DFT results

| Compound | Space group | System | Functional | Remark | Highest phonon wavenumber at q = 0 (without LO–TO splitting) [1/cm] | experiment |
|---|---|---|---|---|---|---|
| Cu₂Pd | C2/m | pressure: 4 GPa | PBEsol | without LO-TO splitting | 263 | - |
| α-AuTi | - | uniaxial [001] strain of +2.4%, laterally clamped | PET-OMat-S (machine-learned potential) | without LO-TO splitting | 263 | - |
| CdBe2S2Se | Imm2 | - | r2SCAN | without LO-TO splitting | 559 | - |
| MnLaSbO₆ | P312 | (101̄0) plane strained biaxially by -3%, remaining dimensions unchanged | HSE06 | without LO-TO splitting | 751 | - |
| CuLuMgP₂ | P3m1 | - | r2SCAN | without LO-TO splitting | 367 | - |
| NaLuSSe | R3̄m | - | r2SCAN | without LO-TO splitting | 280 | - |
| Hf4Ta4Se3S | I4mm | - | r2SCAN+D3(BJ) | without LO-TO splitting | 308 | - |
| NbBiO₄ | Cmc2₁ | +2% isotropic strain within the (001) plane | r2SCAN | without LO-TO splitting | 874 | unstrained NbBiO4 (Pnna): highest zone-centre phonon = 894 cm⁻¹ (powder, Raman scattering at room temperature) |
| MoTiGe | P4/nmm | - | PET-OMAD-S (machine-learned potential) | without LO-TO splitting | 384 | - |
| HfIn₂O₅ | Cmcm | - | PET-OMAD-S (machine-learned potential) | without LO-TO splitting | 742 | - |
| Al4P3As | P3m1 | - | HSE06 | without LO-TO splitting | 466 | - |
| CuBa₂O₂I | R3̄m | - | PBEsol | without LO-TO splitting | 643 | - |
| Zn₄CdSe₄Te | R3m | (112̄0) plane strained biaxially by +1.6%, remaining dimensions unchanged | Stillinger-Weber (force field) | without LO-TO splitting | 317 | - |
| Ga₆In₂Se₇S | P3m1 | +1% isotropic strain within the (0001) plane | r2SCAN+D3(BJ) | without LO-TO splitting | 312 | - |
| AlBa₂Si | Amm2 | - | PBEsol | without LO-TO splitting | 334 | - |
| Cs2SICl3Br2 | Fmm2 | - | PBEsol | without LO-TO splitting | 321 | - |